Computed values

crystal; space group; functional; remark; result; experiment
ordered ZnSe0.25S0.5Te0.25; Cm, #8; PET-MAD-S 1.6 (machine-learned potential); -; "Voigt–Reuss–Hill shear modulus 29.26 GPa; E_Hill 75.88 GPa; maximum zone-centre vibrational frequency of the computational cell 296.2 cm^-1; Zn4S3Te–Zn4Se3Te mixing energy (Cm endmembers as reference) 8.105 meV atom⁻¹; isotropic Poisson ratio (VRH) 0.297; vL (polycrystal) 4.544 km/s"; -
PbAgSeI; R3m, #160; PET-MAD-S 1.6 (machine-learned potential); -; "Voigt–Reuss–Hill shear modulus 8.39 GPa; E_Hill 23.41 GPa; elastic stiffness constant C11 49.20 GPa; elastic stiffness constant C12 34.74 GPa; elastic stiffness constant C13 29.97 GPa; elastic stiffness constant C33 49.80 GPa"; -
FeInF6; P-1, #2; DFT-PBEsol; -; "Voigt–Reuss–Hill shear modulus 25.33 GPa; E_Hill 50.50 GPa; highest spin magnetic moment among all atomic sites 4.039 μ_B; isotropic Poisson ratio (VRH) -0.003; vL (polycrystal) 3.486 km/s; S-wave velocity of the polycrystalline material 2.469 km/s"; -
ordered In0.5Ga0.5S; Cm, #8; PET-OMAD-S+D3(BJ) (machine-learned potential); doubtful: it relaxed to a cell whose proportions differ from the given one's by over 8%; "Voigt–Reuss–Hill shear modulus 26.18 GPa; E_Hill 66.84 GPa; isotropic Poisson ratio (VRH) 0.277"; -
Zn3AgSc3Si2; P-62m, #189; PET-MAD-S 1.6 (machine-learned potential); -; "Voigt–Reuss–Hill shear modulus 58.21 GPa; E_Hill 144.8 GPa; elastic stiffness constant C11 153.7 GPa; elastic stiffness constant C12 45.05 GPa; elastic stiffness constant C13 73.32 GPa; elastic stiffness constant C33 162.3 GPa"; -
CsNa2YCl6; R3; PET-OMAD-S (machine-learned potential); -; "Voigt–Reuss–Hill shear modulus 6.82 GPa; E_Hill 17.86 GPa; elastic stiffness constant C11 23.64 GPa; elastic stiffness constant C12 12.03 GPa; elastic stiffness constant C13 10.09 GPa; elastic stiffness constant C33 29.02 GPa"; -
wurtzite indium(III) arsenide; -; DFT-PBEsol; -; "Voigt–Reuss–Hill shear modulus 25.85 GPa; E_Hill 67.11 GPa; elastic stiffness constant C11 92.71 GPa; elastic stiffness constant C12 41.52 GPa; elastic stiffness constant C13 30.42 GPa; elastic stiffness constant C33 108.2 GPa"; InAs (F-43m): shear modulus 29.5 GPa (isotropic average of measured elastic constants), Young's modulus 74 GPa
RuNbP; F-43m, #216; DFT-PBEsol; -; "Voigt–Reuss–Hill shear modulus 74.00 GPa; E_Hill 199.4 GPa; elastic stiffness constant C11 290.6 GPa; elastic stiffness constant C12 181.6 GPa; elastic stiffness constant C44 90.85 GPa"; -
SrLiAs; P-6m2, #187; PET-OMat-S (machine-learned potential); -; "Voigt–Reuss–Hill shear modulus 24.70 GPa; E_Hill 60.39 GPa; elastic stiffness constant C11 83.09 GPa; elastic stiffness constant C12 21.09 GPa; elastic stiffness constant C13 10.10 GPa; elastic stiffness constant C33 78.69 GPa"; -
In2ScN3; Immm, #71; PET-OMat-S (machine-learned potential); -; "Voigt–Reuss–Hill shear modulus 95.37 GPa; E_Hill 240.7 GPa; isotropic Poisson ratio (VRH) 0.262; vL (polycrystal) 6.511 km/s; S-wave velocity of the polycrystalline material 3.698 km/s; Debye temperature from elastic constants 526.5 K"; -
ordered CoPSe0.5S0.5; P21, #4; LDA+U; -; "Voigt–Reuss–Hill shear modulus 134.3 GPa; E_Hill 320.1 GPa; maximum zone-centre vibrational frequency of the computational cell 460.0 cm^-1; CoPSe–CoPS mixing energy (P213 endmembers as reference) 15.14 meV atom⁻¹; isotropic Poisson ratio (VRH) 0.192; vL (polycrystal) 7.581 km/s"; -
Co4Pt5; I4/mmm; EAM (force field); -; "Voigt–Reuss–Hill shear modulus 68.86 GPa; E_Hill 189.1 GPa; elastic stiffness constant C11 359.6 GPa; elastic stiffness constant C12 167.3 GPa; elastic stiffness constant C13 221.5 GPa; elastic stiffness constant C33 300.5 GPa"; -
SnMg7; Fm-3m, #225; PET-MAD-S 1.6 (machine-learned potential); -; "Voigt–Reuss–Hill shear modulus 20.16 GPa; E_Hill 51.96 GPa; elastic stiffness constant C11 59.35 GPa; elastic stiffness constant C12 31.89 GPa; elastic stiffness constant C44 26.07 GPa; isotropic Poisson ratio (VRH) 0.289"; -
Hg2CuBSe2S2; Pmn21, #31; DFT-PBEsol; -; "Voigt–Reuss–Hill shear modulus 26.41 GPa; E_Hill 70.64 GPa; isotropic Poisson ratio (VRH) 0.337; vL (polycrystal) 3.895 km/s; S-wave velocity of the polycrystalline material 1.929 km/s"; -
RhTaGe; F-43m, #216; DFT-PBEsol; -; "Voigt–Reuss–Hill shear modulus 76.95 GPa; E_Hill 204.8 GPa; elastic stiffness constant C11 274.1 GPa; elastic stiffness constant C12 165.9 GPa; elastic stiffness constant C44 97.49 GPa"; -
ordered W0.75Mo0.25Ta2; Immm, #71; EAM (force field); -; "Voigt–Reuss–Hill shear modulus 86.39 GPa; E_Hill 229.4 GPa; maximum zone-centre vibrational frequency of the computational cell 208.2 cm^-1; WMo3–WTa3 mixing energy (Fm-3m endmembers as reference) -11.02 meV atom⁻¹; isotropic Poisson ratio (VRH) 0.328; vL (polycrystal) 4.466 km/s"; -
stannite copper zinc silicon sulfide; I-42m, #121; PET-OMAD-S (machine-learned potential); -; "Voigt–Reuss–Hill shear modulus 35.50 GPa; E_Hill 93.91 GPa; elastic stiffness constant C11 117.1 GPa; elastic stiffness constant C12 74.28 GPa; elastic stiffness constant C13 73.69 GPa; elastic stiffness constant C33 117.5 GPa"; -
Ba2CuPtGe6; Amm2; MACE-MPA-0 (machine-learned potential); -; "Voigt–Reuss–Hill shear modulus 29.19 GPa; E_Hill 75.65 GPa; isotropic Poisson ratio (VRH) 0.296; vL (polycrystal) 3.725 km/s; S-wave velocity of the polycrystalline material 2.005 km/s; Debye temperature from elastic constants 237.3 K"; -
BaCaAg4S4; C2/m; SevenNet-l3i5 (machine-learned potential); -; "Voigt–Reuss–Hill shear modulus 17.29 GPa; E_Hill 46.82 GPa; maximum zone-centre vibrational frequency of the computational cell 249.9 cm^-1; CaAg2S2–BaAg2S2 mixing energy (P-3m1 endmembers as reference) 19.83 meV atom⁻¹; isotropic Poisson ratio (VRH) 0.354; vL (polycrystal) 3.796 km/s"; -
Al2ScCu3O6; C2/m, #12; DFT-PBEsol; -; "Voigt–Reuss–Hill shear modulus 67.18 GPa; E_Hill 177.8 GPa; maximum zone-centre vibrational frequency of the computational cell 733.3 cm^-1; CuAlO2–CuScO2 mixing energy (R-3m endmembers as reference) 31.96 meV atom⁻¹; isotropic Poisson ratio (VRH) 0.323; vL (polycrystal) 7.210 km/s"; -
VW2Ti3; P4/mmm, #123; SevenNet-0 (machine-learned potential); not the ground state; "Voigt–Reuss–Hill shear modulus 28.50 GPa; E_Hill 81.08 GPa; elastic stiffness constant C11 230.1 GPa; elastic stiffness constant C12 154.2 GPa; elastic stiffness constant C13 143.2 GPa; elastic stiffness constant C33 224.9 GPa"; -
ScInCs2S4; P-3m1, #164; DFT (LDA); -; "Voigt–Reuss–Hill shear modulus 28.53 GPa; E_Hill 72.91 GPa; elastic stiffness constant C11 88.60 GPa; elastic stiffness constant C12 36.63 GPa; elastic stiffness constant C13 33.50 GPa"; -
Al3As2N; Cmc21, #36; PET-OMat-S+D3(BJ) (machine-learned potential); -; "Voigt–Reuss–Hill shear modulus 50.34 GPa; E_Hill 129.6 GPa; maximum zone-centre vibrational frequency of the computational cell 621.5 cm^-1; AlN–AlAs mixing energy (P63mc endmembers as reference) 117.8 meV atom⁻¹; isotropic Poisson ratio (VRH) 0.288; vL (polycrystal) 6.600 km/s"; -
AlCuNi2; Fm-3m, #225; MACE-MPA-0 (machine-learned potential); -; "Voigt–Reuss–Hill shear modulus 47.09 GPa; E_Hill 128.6 GPa; energy relative to the P4/mmm phase 14.72 meV atom⁻¹; isotropic Poisson ratio (VRH) 0.366"; -